First-principles data

CoCrV$_{2}$ [No. 123] by PBEsol -> volume 11.7 Å³/atom
zinc germanium nitride [No. 160] by PET-MAD-S 1.6 (machine-learned potential) -> volume 11.5 Å³/atom; vs lab value: ZnGeN2 (Pna21): volume 11.40 Å³/atom (diffraction)
AcLa2O4I [P4/mmm] by HSE06 -> volume 21.8 Å³/atom
TaNbAu2 [Cmm2] by PET-OMat-S (machine-learned potential) -> volume 18.0 Å³/atom
Y$_{6}$PSb$_{5}$ [No. 12] by r2SCAN -> volume 28.7 Å³/atom
Co2PdNi4 [R3m] by SevenNet-l3i5 (machine-learned potential) -> volume 11.5 Å³/atom
Ti2CF2 [P-3m1] by rev-vdW-DF2 -> volume 11.3 Å³/atom
Zn2TiSnO6 [R3] by optPBE-vdW -> volume 11.2 Å³/atom
Zn$_{3}$La$_{2}$Ca [No. 123] by r2SCAN -> volume 25.9 Å³/atom
HfTi2ZrO [P4/mmm] by r2SCAN -> volume 16.3 Å³/atom
TaNbPd [P4/nmm] by MACE-MPA-0 (machine-learned potential) -> volume 17.1 Å³/atom
ordered Sr$_{0.5}$Ca$_{0.5}$Mg$_{3}$ [No. 123] by PBEsol -> volume 26.5 Å³/atom
Ga$_{4}$AuAgCu$_{2}$O$_{8}$ [No. 12] by PBEsol -> volume 11.4 Å³/atom
YLaP$_{2}$ [No. 166] by r2SCAN -> volume 25.4 Å³/atom
Cu$_{4}$IrCo$_{3}$Hf$_{4}$Sc$_{4}$ [No. 215] by PET-OMat-S (machine-learned potential) -> volume 16.4 Å³/atom
Y4SeS3 [Cmmm] by BEEF-vdW -> volume 22.1 Å³/atom